DFT results

compound; symmetry; case; theory; remark; result; measured
BaHfN2; P21/c, No. 14; -; r2SCAN+rVV10; -; "crystal density 7.09 g/cm^3; formation energy with respect to competing phases 133 meV per atom; crystal binding energy relative to isolated atoms 6.13 eV per atom"; -
Ga2S3; R3m; -; HSE06; -; theoretical Eg 2.53 eV; Ga2S3 (monoclinic, Cc): band gap = 3.05 eV (single crystal, 300 K, thermoreflectance)
Y2OsIr3; R-3m, No. 166; (10-11) surface plane; r²SCAN; -; E_vac − EF 2.99 eV; -
In36GaBi35O; Cm, No. 8; (0 0 1) surface plane; r²SCAN; on the first side of (001), O next to Ga, H to O; energy of dissociatively adsorbed H2O with adjacent fragments, using the r²SCAN functional -0.80 eV; -
Ti16Ge8O47Se; Pm, No. 6; -; HSE06; -; total magnetic moment per atom 0.00 μB per atom; -
LiMgMnIn12Al2As16; Fmm2, No. 42; -; r2SCAN+rVV10; -; bulk modulus B 60 GPa; -
RbBiO2; C2/c, No. 15; -; r²SCAN; -; "modulus of elasticity in shear 16 GPa; E 39 GPa"; -
V9SiO25; P-1, No. 2; -; r2SCAN+U; the magnetic order is undecided; "maximum local magnetic moment 0.66 Bohr magnetons; spontaneous magnetization 0.03 T; energy of the lowest non-ferromagnetic order relative to the ferromagnetic state 0.0 meV per magnetic atom"; -